Computed values

We ran r²SCAN on Hf₃Pd (#223) and found that its unit-cell edge length a is 5.396 Å, its calculated density is 13.57 g cm⁻³ and its nearest-neighbor distance averaged over all atoms is 2.778 Å. When Zr₆P₃Se₄S₂ (#12) is calculated with r2SCAN+D3(BJ), the calculated density is 5.176 g cm⁻³, the nearest-neighbor distance averaged over all atoms is 2.608 Å, the unit-cell edge length a is 6.425 Å, the b-axis lattice constant is 11.13 Å, the cell parameter along the c axis is 9.390 Å and the ∠(a, c) of the conventional cell is 102.9 degrees. When K₂CO₃ (potassium carbonate) (#11) is calculated with GGA-PBEsol, the ⟨d⟩ from the K site to its 3 NNs is 2.673 Å. When AuPd₂Sn₂ (#51) is calculated with GGA-PBEsol, the DOS within ~0.2 eV of EF is 0.389 states/eV per atom. When GdAg₂In (#123) (P4/mmm-ordered, unlike-pair fraction 67%) is calculated with GGA-PBEsol, the mean atomic volume is 21 Å³ per atom. Experimentally, GdAg2In (Fm-3m) has a volume of 21.12 Å³/atom (diffraction). When Be₆CdHgTe₈ (#216) is calculated with GGA-PBEsol, the calculated minimum vertical band gap is 1.091 eV. We ran r²SCAN on FeGe2 (P4/mmm) (spins ferromagnetic) (remark: doubtful) and found that its elastic modulus C11 is 89.83 GPa, its elastic modulus C12 is 145.8 GPa, its elastic modulus C13 is 26.19 GPa, its elastic modulus C33 is 188.8 GPa and its elastic modulus C44 is 57.78 GPa. We ran GGA-PBEsol on PdTe₂ (palladium ditelluride) (#164) (under biaxial strain of -1.5% in the (101̄0) plane) and found that its mean atomic volume is 24 Å³ per atom. In experiments on unstrained PdTe2 (P-3m1), the volume is 23.90 Å³/atom (113 K, diffraction).